Compound & Space group & Theory & Atomic volume [A^3/atom] & experiment \\
\hline
trigonal CsTa3O6(SeO3)2 & P-3m1, trigonal & optB88-vdW & 15.7 & volume 15.47 Å³/atom (293 K, diffraction) \\
bcc potassium & - & rev-vdW-DF2 & 70.3 & volume 71.77 Å³/atom (66 K, diffraction) \\
LuCo$_3$B$_2$ & P6/mmm & RPBE & 10.9 & volume 10.77 Å³/atom (diffraction) \\
Cs2TlAgBr6 & Fm-3m & r2SCAN+D4 & 34.2 & - \\
δ-aluminum oxyhydroxide & Pmn2$_1$ & optB88-vdW & 7.2 & volume 7.05 Å³/atom (diffraction) \\
LuNi & Pnma & GGA-PBE & 18.9 & - \\
Heusler Mn2VGa & Fm-3m & r2SCANh & 14.6 & volume 14.15 Å³/atom (diffraction) \\
Sr$_2$(VO)$_3$(SeO$_3$)$_5$ & Pnma & r2SCAN+D3 & 14.2 & volume 14.57 Å³/atom (293 K, diffraction) \\
Cu3Au-type Pd$_3$Sn & - & HSE & 16.0 & volume 15.61 Å³/atom (diffraction) \\
Ba3Er2P4S16 & Pbcn & optB88-vdW & 24.7 & volume 24.56 Å³/atom (293 K, diffraction) \\
Heusler Pd$_2$TiIn & - & rVV10 & 17.1 & - \\
yttrium gallium garnet (Y$_3$Ga$_5$O$_{12}$) & Ia$\bar{3}$d & B3LYP & 11.9 & volume 11.55 Å³/atom (diffraction) \\
zircon-type neodymium vanadate & - & r²SCAN & 14.5 & volume 14.39 Å³/atom (diffraction) \\
AgI & F-43m & r2SCAN+D4 & 35.0 & volume 34.31 Å³/atom (diffraction) \\
monoclinic TaNi$_3$ & - & GGA-PBE & 12.4 & TaNi3 (Pmmn): volume 12.22 Å³/atom (diffraction) \\
ZnSO4·7H2O & P212121 & revTPSS & 9.2 & - \\